First-principles data

MS2 gives chalcopyrite CdSnAs2 (I-42d) a volume of 28.3 Å³/atom.
LDA gives orthorhombic CaCl2 (Pnnm) a lattice constant a of 6.025 Å, a lattice constant b of 6.306 Å and a lattice constant c of 4.047 Å. In experiments on CaCl2 (Pnnm), a = 6.24, c = 4.2 Å (on the paper's own axes).
BLYP predicts that β-Ag2Te (No. 14) (remark: it relaxed far from the starting structure) has a lattice constant a of 14.111 Å, a lattice constant b of 6.296 Å, a lattice constant c of 9.039 Å and a cell angle β of 115.02 degrees. Experimentally, it has a = 8.162, b = 4.467, c = 8.973 Å (monoclinic beta phase, P21/c setting, on the paper's own axes).
HSEsol predicts that β-FeB has an energy of formation of -0.18 eV/atom. In experiments on it, the formation enthalpy is -70 kJ/mol, or -0.363 eV/atom (approximate value).